DFT results

Crystal; Symmetry; System; Method; Remark; Atomic volume [Å3/atom]; observed
Au2AgSb; P4/mmm; -; SevenNet-l3i5 (machine-learned potential); -; 23.0; -
S; Pnnm; -3% biaxial strain in the (001) plane; r2SCAN+D3(BJ); -; 24.5; unstrained S (Pnnm): volume = 26.05 Å³/atom (diffraction)
TaW₂Ru; Fm-3m; -; WC; -; 15.6; -
CoNi; Pm-3m; -; GGA-PBEsol; -; 10.5; -
LaAg₅Te₄; C2/m; -; GGA-PBEsol; -; 27.0; -
V2WMoS8; Imm2; -; LDA; doubtful; 16.3; -
PtPd3Fe4; I4/mmm; -; PET-OMat-S (machine-learned potential); -; 13.0; -
Zn₈SSe₂Te₅; Pmm2; -; Stillinger-Weber (force field); -; 25.9; -
Ta₄VMn₅; P4/mmm; -; MACE-MPA-0 (machine-learned potential); -; 13.9; -
C₄H₄N₈O₂; P2₁/c; +1.2% axial strain in the [001] direction; rVV10; -; 9.9; unstrained C4H4N8O2 (P21/c): volume = 10.03 Å³/atom (153 K, diffraction)
SrCaFeGeO₆; P4/nmm; -; GGA-PBEsol; -; 10.8; -
Cs₂H₂Te; C2/c; (010) plane strained biaxially by +1%; r²SCAN; -; 35.7; -
Pb₇Bi₂; P-31m; (0001) plane strained biaxially by -2.4%; GGA-PBEsol; -; 29.4; -
MgHg₃S₄; P-43m; -; BLYP; -; 27.5; -
Mg₂Hg₂Zn₃CdS₈; Pm; -; r²SCAN; -; 22.6; -
RbTaH₆; Cmme; at 2.5 GPa; rVV10; -; 11.1; -
ScPt₅Sb; P4/mmm; -; r²SCAN; -; 17.3; -
Hf₅TaAg₂; P-4m2; -; r²SCAN; -; 19.9; -
Cs3RbPd2H4; Amm2; -; r²SCAN; -; 26.2; -
BaSrNH; Cm; -; GGA-PBEsol; -; 20.4; -
monoclinic barium bismuthate; C2/m; (001) plane strained biaxially by -1.5%; r²SCAN; -; 16.4; unstrained BaBiO3 (C2/m): volume = 16.35 Å³/atom (diffraction)
Sc₁₀FeRu; P-1; -; MACE-MPA-0 (machine-learned potential); -; 22.1; -
La₂Pt₂Pd₄B; I4/mmm; (001) plane strained biaxially by +2%; r²SCAN; -; 17.8; -
Pt2Ni3Al5; P2/m; -2.4% uniaxial strain along [001]; PET-OMat-S (machine-learned potential); -; 13.1; -